Calculated properties

When MgH2CdO2Cl2 in P3m1, No. 156 is calculated with WC, the calculated direct band gap is 3.173 eV.
We ran DD-r²SCANH+SOC on CdSn2O5 in Cmcm and found that its calculated direct band gap is 3.433 eV.
When K2CaCl4 in C2/m, No. 12 (+2% biaxial strain in the (010) plane) is calculated with DFT-LDA, the calculated direct band gap is 4.942 eV.
We ran r²SCAN0 on InAlPSb in R3m, No. 160 and found that its calculated direct band gap is 1.166 eV.
We ran r²SCAN+D3(BJ) on BeAg2TiS4 in I-42m and found that its calculated direct band gap is 1.437 eV.
When SbSe2S3F in P1 is calculated with GW (G0W0@r²SCAN), the calculated direct band gap is 1.813 eV.
We ran DFT (r2SCAN) on Ca3WO6 in C2/m, No. 12 and found that its calculated direct band gap is 3.576 eV.
We ran hybrid DFT (HSE06) on ceria (CeO2) in Fm-3m (+1% biaxial strain in the (001) plane) and found that its calculated direct band gap is 3.560 eV. When unstrained CeO2 (cubic fluorite, Fm-3m) is measured, the smallest direct gap is 3.27 eV (powder, UV-vis absorption).
When GaVO4 in I41/amd, No. 141 (at 6 GPa) is calculated with PBE0+SOC, the calculated direct band gap is 5.152 eV.
When ordered Ge0.25Si0.75 in P-4m2, No. 115 (+1.6% uniaxial strain along [100]) is calculated with hybrid DFT (HSE06), the calculated direct band gap is 1.016 eV.
When 27R-SiC in R3m (+3% uniaxial strain along [1-100], other dimensions held) is calculated with hybrid DFT (HSE06), the calculated direct band gap is 4.105 eV, the E_strain is 14.65 meV per atom and the σ_uniaxial (tensile > 0) is 14.91 GPa. In the lab, unstrained SiC (3C, F-43m) shows a smallest direct gap of 6.0 eV (298 K).
We ran PBEsol0 on FrCu3S2 in P-3m1, No. 164 and found that its calculated direct band gap is 3.520 eV.